Calculated properties

compound; space group; system; method; result; expt.
rubidium chlorate (RbClO3); R3m; -; HSE06; net moment 0.00 μB per atom; -
manganese iron tantalum oxide Mn2FeTaO6; R3; -; r2SCAN; energy of formation -2.29 eV per atom; -
Sc2Ti2O5Se2; I4/mmm; -; HSE06; energy of formation -2.86 eV per atom; -
Mn2BiSb; P-6m2; transition: Curie; PBE linear response, Monte Carlo; Curie temperature by linear response 636 K; -
La5NiGa2 intermetallic; Fmmm; -; r2SCAN; "density 6.53 g/cm³; energy above competing phases 30 meV/atom; cohesive energy 4.16 eV/atom; states at Fermi level 0.90 per eV per atom"; -
half-Heusler ScPtSb; -; -; r2SCAN+rVV10; energy of formation -1.29 eV per atom; -
cesium vanadium hydride CsVH3; Ama2; -; r2SCAN+rVV10; "density 3.37 g/cm³; energy above competing phases 259 meV/atom; cohesive energy 2.65 eV/atom"; -
vanadium nickel antimonide V4Ni7Sb4; P-42m; -; r2SCAN; "largest atomic moment 1.99 μB; magnetisation 0.00 T; size of the spin polarisation at Fermi level 0.0 %; lead of parallel spins over the best other order -34 meV per magnetic atom"; -
lanthanum tungsten molybdenum nitride LaWMo3N5; Pmmm; -; r2SCAN; theoretical band gap 0.00 eV; -
yttrium manganese oxide Y3Mn5O12; Pm; -; r2SCAN; theoretical band gap 0.00 eV; -
arsenic (As); I-43d; -; PBE; net moment 0.00 μB per atom; -
Sr4CoO5; Pmmn; -; r2SCAN; volume 15.8 Å³ per atom; -
barium palladium selenide Ba3PdSe5; P2_1/m; -; r2SCAN+rVV10; "density 5.45 g/cm³; energy above competing phases 79 meV/atom; cohesive energy 4.36 eV/atom"; -
Li8MnO6; R-3; -; r2SCAN; net moment 0.00 μB per atom; -
BiNiO3; R3; -; r2SCAN+U; "largest atomic moment 1.67 μB; magnetisation 0.00 T; lead of parallel spins over the best other order -51 meV per magnetic atom"; BiNiO3 (P-1): ordered moment 1.76 μB (for Ni, 5 K, neutron powder diffraction)
lanthanum palladium antimonide LaPdSb; P6_3mc; -; r2SCAN+rVV10; net moment 0.00 μB per atom; -